Within PET-OMat-S+D3(BJ) (machine-learned potential), NaScS2 (P-3m1) is found to have a formation energy of -1.87 eV/atom.
Within GGA-PBEsol, Ca2CuInS4 (I-42m) is found to have a formation energy of -1.15 eV/atom.
Experimentally, unstrained SiC (P3m1) has a volume of 10.34 Å³/atom (diffraction). 33R-carborundum (R3m) ((0001) plane strained biaxially by +1.5%) was studied in GGA-PBEsol, where its volume per atom equals 10.6 A^3/atom.
Within HSE12, Al$_4$N$_2$PSb (Pm) is found to have a calculated band gap of 0.00 eV.
Within GW (G0W0@r2SCAN), MgHgS2 (R-3m) (at 4 GPa) is found to have a calculated smallest direct gap of 3.269 eV.
BiSbAlS$_4$Br (Cm) was studied in mTASK, where its calculated smallest direct gap equals 2.652 eV.
Within PET-OMat-S (machine-learned potential), BeCu$_2$SnTe$_4$ (I$\bar{4}$) (remark: without LO-TO splitting) is found to have a top zone-centre optical mode of 418 cm-1.
stannic oxide (Pbca) ((001) plane strained biaxially by +1%) was studied in HSE, where its frequency of the lowest Γ-point optical mode (negative values denote imaginary frequencies) equals 48.26 cm-1.
Within r²SCAN, CrAl$_4$ (Im$\bar{3}$m) is found to have a mass per unit volume of 2.925 g cm⁻³, a mean nearest-neighbour distance of 2.452 Å, a length of lattice vector a of 5.663 Å and an average distance d$_{avg}$ from Al to the 2 nearest atoms of 2.452 Å.
HgGeF$_6$ (R$\bar{3}$) was studied in SCAN+rVV10, where its volume per atom equals 12.8 A^3/atom.
When WS2 (P63/mmc) is measured, the thermal conductivity is 53 W/(m K) (bilayer) and the thermal conductivity is 124 W/(m K) (in the basal plane, 295 K). 3R-tungsten disulphide was studied in rev-vdW-DF2, where its frequency of the lowest Γ-point optical mode (negative values denote imaginary frequencies) equals 290.9 cm-1, its orientation-averaged phonon thermal conductivity at 300 K equals 120.2 W/m-K, its κ$_L$ perpendicular to c at 300 K equals 178.7 W/m-K and its mean κ$_{lat}$ of the monoisotopic crystal at T = 300 K equals 164.8 W/m-K.
Hf$_3$N (P6$_3$22) was studied in PET-OMat-S (machine-learned potential), where its G$_{VRH}$ equals 74.01 GPa, its E$_{VRH}$ equals 188.7 GPa, its c$_{11}$ equals 226.9 GPa, its c$_{12}$ equals 102.5 GPa, its c$_{13}$ equals 84.71 GPa and its c$_{33}$ equals 259.8 GPa.
Within GGA-PBEsol, Zn$_2$PBr (P$\bar{4}$m2) is found to have a length of lattice vector a of 4.038 Å, a c lattice constant of 5.582 Å, a mass per unit volume of 4.409 g cm⁻³ and a mean nearest-neighbour distance of 2.375 Å.
Within GGA-PBEsol, BaMgSi$_3$ (I$\bar{4}$m2) is found to have a volume per atom of 21.6 A^3/atom.
Within GGA-PBEsol, ScAl$_4$P$_5$ (I$\bar{4}$) is found to have a volume per atom of 21.4 A^3/atom.
Ni4MgIn5Sn2 (P-42m) was studied in GGA-PBEsol, where its compression modulus equals 91 GPa.